crystal & space group & theory & remark & result & experiment \\
\hline
configuration 72385b of the (+2 O, −1 Se) defect in ML WSe$_{2}$ & - & r2SCAN & - & energy relative to the initial configuration -0.23 eV & - \\
(110)-oriented Cu1 Te4 Zn3 surface & P$\bar{4}$3m, no. 215 & PBE & - & surface energy σ 0.28 J m⁻² & - \\
MgMoO$_{4}$·H$_{2}$O & Fddd, no. 70 & r2SCAN & - & cell volume per atom 16.1 Å3/atom & MgMoH2O5 (P-1): volume = 11.79 Å³/atom (diffraction) \\
B2 C1 Nd1 Pt2 & I4/mmm, no. 139 & r2SCAN & - & cell volume per atom 13.2 Å3/atom & - \\
Ru: the Ru(0001) surface with 1 F and 2 H added, structure 8b4a5c & - & our DFT code (PBEsol) & - & energy relative to the initial configuration -3.62 eV & - \\
Lu1 Sb1 Zr1 & I4/mmm, no. 139 & r²SCAN+rVV10 & - & formation enthalpy -0.86 eV/atom & - \\
Pt2HfAl & P63/mmc & r2SCAN & - & net magnetic moment μ 0.00 Bohr magnetons per atom & - \\
crystal of GaN with magnesium doping of 10^15.7 per cm³, thermally annealed at 850 °C following 900 °C growth at anion share 1 under hydrogen at 10^0 bar & - & VASP (PBEsol with hybrid band edges) & hydrogen from H2 or its compound with the anion, whichever gives it the lower chemical potential & acceptor ionisation energy 0.529 eV & - \\
gadolinium oxide chloride & R$\bar{3}$m, no. 166 & r2SCAN & - & largest site-resolved magnetic moment 6.86 Bohr magnetons; magnetisation μ$_{0M}$ 0.00 T; energy of the lowest non-ferromagnetic order relative to the ferromagnetic state -4 meV per magnetic atom & - \\
Ir1 Na1 S2 & R$\bar{3}$m, no. 166 & r2SCAN & - & cell volume per atom 17.8 Å3/atom & - \\
O7 Sb1 Y3 & Cmcm, no. 63 & r2SCAN & - & cell volume per atom 13.2 Å3/atom & - \\
BaBr$_{2}$·2H$_{2}$O & C2/c, no. 15 & DD-r²SCANH with spin-orbit coupling & - & excess of the smallest direct bandgap over the fundamental bandgap at the DD-r2SCANH level 0.00 eV & - \\
Cu1 Li1 O4 Sr2 & I4/mmm, no. 139 & HSE06 & - & calculated direct band gap 2.67 eV & - \\
WS$_{2}$ with 10^20.7 niobium dopant atoms per cubic centimetre, synthesized at 1100 °C with the anion share set to 0.7 & - & HSE06 defect energies with mass action & in holes, at the solubility limit & log10 of the doping limit in cm⁻³ 20.60 & - \\
3-fold coordinated fluorine defect in ZrO$_{2}$ for Δμ(O) = −3 eV & - & VASP (PBEsol, Makov-Payne) & Fermi level 2 eV below the conduction edge & E^f -1.39 eV & - \\
(331)-oriented Tc2 Ti1 V1 surface & Fm$\bar{3}$m, no. 225 & r²SCAN+rVV10 & - & surface energy σ 3.47 J m⁻² & - \\